We ran PET-OMAD-S (machine-learned potential) on Zn3Cd2Se2Te3 (space group #160) (remark: without LO-TO splitting) and found that its highest optical phonon frequency at Γ is 201 cm^-1.
We ran PET-OMat-S (machine-learned potential) on NiCo2 (space group #140) (remark: without LO-TO splitting) and found that its highest optical phonon frequency at Γ is 407 cm^-1.
We ran PBE on calcite-type InBO3 (space group R-3c) (remark: without LO-TO splitting) and found that its highest optical phonon frequency at Γ is 1195 cm^-1.
When Fe3Ge (space group #221) is calculated with PET-OMat-S (machine-learned potential) (remark: without LO-TO splitting), the highest optical phonon frequency at Γ is 283 cm^-1.
We ran PET-OMat-S (machine-learned potential) on Zn5CdMg2Te8 (space group #160) (remark: without LO-TO splitting) and found that its highest optical phonon frequency at Γ is 273 cm^-1.
When Ti4AlN3 (space group P63/mmc) is calculated with PBEsol (remark: without LO-TO splitting), the highest optical phonon frequency at Γ is 624 cm^-1. When Ti4AlN3 (P63/mmc) is measured, the highest zone-centre phonon is 592 cm⁻¹ (300 K, Raman scattering).
We ran rVV10 on ordered W0.5Mo0.5Te2 (space group #59) (uniaxial [001] strain of +0.75%) (remark: without LO-TO splitting) and found that its highest optical phonon frequency at Γ is 265 cm^-1.
We ran MACE-MPA-0 (machine-learned potential) on Sn8Cu3Au5 (space group #12) (remark: without LO-TO splitting) and found that its highest optical phonon frequency at Γ is 178 cm^-1.
When NiSi2 (space group #225) ((001)-plane biaxial strain: -0.75%) is calculated with MACE-MPA-0 (machine-learned potential) (remark: without LO-TO splitting), the highest optical phonon frequency at Γ is 277 cm^-1.
We ran PET-OMat-S (machine-learned potential) on NiPtCo2Fe4 (space group #38) (remark: without LO-TO splitting) and found that its highest optical phonon frequency at Γ is 272 cm^-1.
We ran PET-MAD-S 1.6 (machine-learned potential) on MoW2O9 (space group #164) (remark: without LO-TO splitting) and found that its highest optical phonon frequency at Γ is 970 cm^-1.
When LaLuO3 (space group P3m1) (+1.6% uniaxial strain along [0001]) is calculated with PBE (remark: without LO-TO splitting), the highest optical phonon frequency at Γ is 506 cm^-1.
When ordered Sn0.5Ge0.5O (space group #129) (uniaxial [110] strain of +2%) is calculated with rev-vdW-DF2 (remark: without LO-TO splitting), the highest optical phonon frequency at Γ is 513 cm^-1.
When TiSnPb2O6 (space group #225) is calculated with SevenNet-0 (machine-learned potential) (remark: without LO-TO splitting), the highest optical phonon frequency at Γ is 766 cm^-1.
We ran PET-OMat-S (machine-learned potential) on TiNiGePb (space group #31) (remark: without LO-TO splitting) and found that its highest optical phonon frequency at Γ is 282 cm^-1.
We ran PET-MAD-S 1.6 (machine-learned potential) on PbGeSi4 (space group #44) (remark: without LO-TO splitting) and found that its highest optical phonon frequency at Γ is 467 cm^-1.